We ran PET-OMAD-S (machine-learned potential) on As2B3GaSb2 [No. 8] (uniaxially strained by -1% along [010]) and found that its lowest ω_opt(Γ) (< 0 if imaginary) is 65.34 cm-1.
When high-pressure clinoenstatite (MgSiO3) [C2/c] (-1.5% biaxial strain in the (001) plane) is calculated with hybrid DFT (HSE06) (remark: without LO-TO splitting), the ω_max(Γ) is 1090 cm-1. Measurements on unstrained MgSiO3 (R-3) find a highest zone-centre phonon of 802 cm⁻¹ (powder, 293 K, Raman spectroscopy).
We ran DFT (LDA) on S2Sb2SnTe2 [No. 160] and found that its atomic volume is 26.5 Å³ per atom.
We ran PET-OMat-S (machine-learned potential) on Mg2Pd2Zn [No. 71] and found that its atomic volume is 17.6 Å³ per atom.
When Cr5Ga2Zr [No. 115] is calculated with MACE-MPA-0 (machine-learned potential), the bulk modulus B is 169 GPa.
When LuZr4 [No. 87] is calculated with PET-OMat-S (machine-learned potential), the ΔHf is 0.07 eV/atom.
When InLu2O6Sn3 [No. 12] is calculated with DFT-PBEsol, the average of the 6 shortest interatomic distances from the In site is 2.201 angstrom.
When PtSiTi [No. 189] is calculated with DFT (r2SCAN), the atomic volume is 14.8 Å³ per atom.
We ran optB88-vdW on Ag2AuTi [No. 139] and found that its ΔHf is -0.06 eV/atom.
We ran hybrid DFT (HSE06) on WAl4 [I4/m] and found that its ΔHf is -0.12 eV/atom.
When MgRh5 [No. 189] is calculated with DFT-PBEsol, the ΔHf is -0.08 eV/atom.
We ran r2SCAN+D3(BJ) on strontium peroxide [No. 63] (+2% biaxial strain parallel to (001), zero out-of-plane strain) and found that its static dielectric constant κ is 6.8.